DFT results

- layered LiCoO2 (R-3m): DFT-PBE a 2.848 Å, unit-cell edge length c 14.01 Å, ρ_calc 4.956 g/cm^3, mean nearest-neighbour distance 1.977 Å [measured: a = 2.817, c = 14.045 Å (layered rhombohedral), density 5.1 g/cm³]
- V₄Cs₂O₉ (P4₂/m): PBE+U a 5.853 Å, unit-cell edge length c 15.61 Å [measured: a = 5.727, c = 15.052 Å (X-ray diffraction)]